compound & space group & system & method & remark & result & measured \\
\hline
CuF$_6$Ge & P$\bar{1}$, no. 2 & - & r2SCAN+rVV10 & doubtful & m$_e$* 4.67 m_0 & - \\
CuRh$_2$Sc & P4/mmm, no. 123 & - & r2SCAN+rVV10 & - & cell volume per atom 14.2 Å^3/atom & - \\
ordered Ca$_{0.25}$Sr$_{0.75}$S & P4/mmm, no. 123 & +3% biaxial strain in the (100) plane & LDA & - & computed energy band gap 2.12 eV & - \\
S$_2$Y & C2/m, no. 12 & - & BEEF-vdW & - & cell volume per atom 23.3 Å^3/atom & - \\
ZnGaAlO4 & I-4 & - & PBEsol+D3(BJ) & doubtful: it includes the strain energy of another functional's geometry & E$_f$ -2.05 eV per atom & - \\
GaKO$_2$ & P6$_3$/mmc, no. 194 & - & LDA & - & polycrystalline shear modulus in the Voigt-Reuss-Hill approximation 68.45 GPa; VRH Young's modulus 175.3 GPa; elastic modulus C$_{11}$ 240.4 GPa; elastic modulus C$_{12}$ 107.5 GPa; elastic modulus C$_{13}$ 60.88 GPa & - \\
ordered In$_{0.5}$Ga$_{0.25}$Al$_{0.25}$Sb & R3m, no. 160 & - & PBE0+SOC & - & computed direct band gap 0.758 eV & - \\
TiVW$_6$ & P4/mmm, no. 123 & - & r2SCAN & - & 300 K lattice-scattering resistivity in the basal plane 5.366 micro-ohm cm; e-ph resistivity at 300 K (I ∥ c) 5.341 micro-ohm cm; electron-phonon mass enhancement parameter λ 0.210; mean free path l$_e$ of conduction electrons at 300 K 17.50 nm & - \\
Cr3Pd2 & Fmmm & - & MACE-MPA-0 (machine-learned potential) & doubtful: it relaxed to a cell whose proportions differ from the given one's by over 8% & cell volume per atom 13.7 Å^3/atom & - \\
alpha-GeTe & R3m & - & PBEsol & - & elastic modulus C$_{44}$ 42.13 GPa; Hill-averaged Poisson ratio 0.198; polycrystalline longitudinal elastic wave velocity v$_l$ 3.768 km s⁻¹; transverse elastic wave velocity in the polycrystal 2.312 km s⁻¹; elastic Debye temperature θ$_D$ 256.4 K & Poisson's ratio = 0.25 (rhombohedral, ceramic, 300 K, derived from ultrasonic sound velocities), longitudinal speed of sound = 3437 m/s, transverse speed of sound = 1.8 km/s (polycrystal, resonant ultrasound spectroscopy), Debye temperature = 205 K (trigonal, distorted NaCl, calorimetric, 3-D Debye fit to heat capacity, 50 K to room temperature) \\
AuRuSnZn & F$\bar{4}$3m, no. 216 & - & PBEsol & doubtful: differences from other cells or methods may come from unequal k-meshes, smearings or other settings & lowest zone-center optical phonon frequency (negative if imaginary) 94.07 cm^-1 & - \\
Al$_2$GaP$_3$ & Imm2, no. 44 & +1% uniaxial strain along [100] & GFN1-xTB (tight binding) & - & E(ε) − E(0) 0.653 meV/atom; applied uniaxial stress (σ > 0 for tension) 0.978 GPa & - \\
CdGaInS$_2$Te$_2$ & P1, no. 1 & - & PET-MAD-S 1.6 (machine-learned potential) & - & cell volume per atom 29.1 Å^3/atom & - \\
F$_6$SnSr & R$\bar{3}$, no. 148 & - & HSE06 & without LO-TO splitting & maximum zone-center phonon frequency (no LO-TO splitting) 616 cm^-1 & - \\
rhombohedral CsIrS2 & R-3m & - & WC & - & cell volume per atom 21.7 Å^3/atom & - \\
Al5NP4 & Imm2 & - & r2SCAN & - & harmonic average of the effective mass of holes over crystal directions 0.438 m_0 & - \\
Fe$_5$Hf & F$\bar{4}$3m, no. 216 & at 7.5 GPa & PBEsol & - & computed energy band gap 0.00 eV & - \\
AlGe$_2$LaRu$_2$ & P4mm, no. 99 & - & PET-OMat-S (machine-learned potential) & - & elastic modulus C$_{11}$ 188.8 GPa; elastic modulus C$_{12}$ 66.10 GPa; elastic modulus C$_{13}$ 43.93 GPa; elastic modulus C$_{33}$ 90.61 GPa; elastic modulus C$_{44}$ -15.27 GPa & - \\
NiPd$_2$Ta & P4/mmm, no. 123 & - & HSE12s & - & computed energy band gap 0.00 eV & - \\
ordered LaCN$_2$I$_{0.5}$Br$_{0.5}$ & Pm, no. 6 & - & AM05 & doubtful & m$_e$* 1.74 m_0 & - \\
ZrWCoSi2 & I-4m2 & -3% biaxial strain in the (110) plane & PBEsol & - & lowest zone-center optical phonon frequency (negative if imaginary) 90.56 cm^-1 & - \\
BaZnAl3 & I4mm & - & WC & - & computed energy band gap 0.00 eV & - \\
ordered Mg$_{0.4}$Cd$_{0.6}$S$_{0.6}$Se$_{0.4}$ & R3m, no. 160 & +1.5% biaxial strain in the (0001) plane & r2SCAN & without LO-TO splitting & maximum zone-center phonon frequency (no LO-TO splitting) 358 cm^-1 & - \\
Zr4TiZn & P4/mmm & - & LDA & - & E$_f$ -0.07 eV per atom & - \\
Hf$_2$PtSe$_3$Te$_3$ & Cm, no. 8 & -1% uniaxial strain along [010] & rVV10 & - & lowest zone-center optical phonon frequency (negative if imaginary) 39.97 cm^-1 & - \\
AgInTe$_2$ & R3m, no. 160 & - & revTPSS & - & E$_f$ -0.12 eV per atom & AgInTe2 (I-42d): formation enthalpy = -115.1 kJ/mol, or -0.2982 eV/atom (powder, 298 K, solid-state EMF at 420-489 K) \\
ZnCo2Ga & Fm-3m & - & SOGGA & - & computed energy band gap 0.00 eV & - \\
ordered In$_{0.5}$Al$_{0.5}$As$_{0.25}$Sb$_{0.75}$ & R3m, no. 160 & - & HSE06 & - & cell volume per atom 30.4 Å^3/atom & - \\
C$_3$SiSn$_2$ & Imm2, no. 44 & - & GLLB-SC & - & m$_e$* 0.32 m_0 & - \\
InSe & C2/m & -0.75% biaxial strain in the (100) plane & PET-MAD-S 1.6+D3(BJ) (machine-learned potential) & doubtful: it relaxed to a cell whose proportions differ from the given one's by over 8% & lowest zone-center optical phonon frequency (negative if imaginary) 57.74 cm^-1 & - \\
AgNaSe$_6$Sr$_2$Y$_2$ & Amm2, no. 38 & - & r2SCAN+SOC & doubtful: it includes the strain energy of another functional's geometry & E$_f$ -1.83 eV per atom & - \\
Al$_3$Cu$_2$Rh & Cmmm, no. 65 & - & PBEsol & - & E$_f$ -0.53 eV per atom & - \\